Calculated properties

Task: estimate the rigid-ion Morse (force field) result for hexagonal GeO2.
Answer: mean atomic volume 17 Å³ per atom
As measured, it has a volume of 13.54 Å³/atom (298 K, diffraction).

Task: estimate the HSE06@PBE result for AlAs in P63mc (on the lattice of AlP).
Answer: calculated electronic band gap 2.3 eV
In the lab, unstrained AlAs (F-43m) shows a band gap of 2.16 eV.

Q: What does PBE+U give for Ba2Sr2Mn3O10 in I4/mmm?
A: The heat of formation is -2.5 eV/atom.

Q: What does GGA-PBEsol give for Zn5SSe3Te in Imm2 (+1.5% biaxial strain in the (001) plane)?
A: The a-axis length is 4.079 angstrom, the lattice constant b is 4.080 angstrom, the lattice parameter c is 27.70 angstrom, the mass density is 5.212 g/cc, the mean nearest-neighbour (NN) spacing is 2.446 angstrom and the shortest center-to-vertex distance in the Se coordination polyhedron is 2.455 angstrom.

Task: estimate the GGA-PBEsol result for SrAl2SnO6 in R32.
Answer: m_e* 0.26 m₀

Q: What does GGA-PBE give for Li3PS2Se2 in P-421m (Cmm2 site ordering, fraction of unlike pairs = 29%)?
A: The bulk modulus K is 23 GPa.

Task: estimate the GGA-PBE result for diopside (CaMgSi2O6) in C2/c (+0.75% uniaxial strain along [010]).
Answer: longest Ca bond length in the first coordination shell 2.835 angstrom and average strain perpendicular to the loading direction -0.162 %

Task: estimate the CHGNet 0.3.0 (machine-learned potential) result for TiSiO4 in C2 (+2% (001) biaxial strain).
Answer: mean atomic volume 21 Å³ per atom

Q: What does r²SCAN give for YScInN3 in P3m1?
A: The mean atomic volume is 13 Å³ per atom.

Q: What does SCAN give for a sheet of SnPtS4?
A: The electron affinity χ is 4.9 eV.

Q: What does PBE+D3(BJ) give for TaWS2Se2 in P3m1?
A: The mean atomic volume is 19 Å³ per atom.

Task: estimate the PET-OMat-S (machine-learned potential) result for CdGeN2 in P3m1 (+1% (0001) biaxial strain).
Answer: E_strained − E_unstrained 1.595 meV/atom and average in-plane stress (tensile positive) 1.745 GPa

Task: estimate the GGA-PBEsol result for CoNi2Ag3 in Cm (constrained to the CoNi2Cu3 lattice).
Answer: calculated electronic band gap 0.0 eV

Task: estimate the GGA-PBEsol result for Bi2RuAlO6 in P4/mmm (constrained to the Bi2RuFeO6 lattice).
Answer: mean nearest-neighbour (NN) spacing 2.083 angstrom and Al-site bond length averaged over the 6 nearest neighbours 1.917 angstrom

Q: What does HSE06@PBE give for ZrPCl in P3m1 (-1.6% biaxial strain in the (0001) plane)?
A: The calculated electronic band gap is 2.4 eV.

Task: estimate the GGA-PBEsol result for ordered Sc0.5Ga0.5BN2 in P-42m (+0.8% uniaxial strain parallel to [110]).
Answer: m_e* 1.09 m₀